DFT results

Q: What does DFT (r2SCAN) give for FeMoTa₄ [P4/mmm, no. 123]?
A: The volume is 16.4 Å³ per atom.

Task: estimate the DFT (r2SCAN) result for B₂Fe₅Y [Immm, no. 71].
Answer: volume 11.8 Å³ per atom

Q: What does DFT (r2SCAN) give for Ca2Au17 [R-3m]?
A: The volume is 19.6 Å³ per atom.

Task: estimate the optB86b-vdW result for CdHf [P4/nmm, no. 129].
Answer: volume 21.0 Å³ per atom

Q: What does DFT (r2SCAN) give for cristobalite-type BAsO4 [I-4]?
A: The volume is 11.4 Å³ per atom.
In experiments on BAsO4 (I-4), the volume is 11.26 Å³/atom (diffraction).

Q: What does r2SCAN+rVV10 give for BaSrMgAs2 [Cmc21]?
A: The volume is 30.1 Å³ per atom.

Task: estimate the r2SCAN+rVV10 result for Ba₂Se₄Si [P2₁/m, no. 11].
Answer: volume 30.0 Å³ per atom

Q: What does DFT (r2SCAN) give for Al₁₂Fe₇ [P-1, no. 2]?
A: The volume is 13.6 Å³ per atom.

Task: estimate the DFT (r2SCAN) result for As₂Mg [I4₁22, no. 98].
Answer: volume 24.2 Å³ per atom

Q: What does r2SCAN+U give for Ba₂CeMnO₅ [Imma, no. 74]?
A: The volume is 17.3 Å³ per atom.

Task: estimate the r2SCAN+rVV10 result for CaI₃In [Cmcm, no. 63].
Answer: volume 38.9 Å³ per atom

Task: estimate the r2SCAN+rVV10 result for RbGaSn [P63/mmc].
Answer: volume 34.5 Å³ per atom